With PBEsol, we obtain for Sn2Pb2SSe3 (R3m) an average volume per atom of 26.6 Å³ per atom.
Calculations on Gd3RbK2S6 (C2/m) with HSE06 yield an average volume per atom of 27.2 Å³ per atom.
Calculations on Ga1 Y1 (#63) with PBEsol yield an average volume per atom of 23.2 Å³ per atom. Experiment gives it a volume of 23.79 Å³/atom (diffraction).
With r2SCAN+rVV10, we obtain for Al1 In1 O6 Y2 (#8) (-3% biaxial strain in the (100) plane) an average volume per atom of 12.3 Å³ per atom.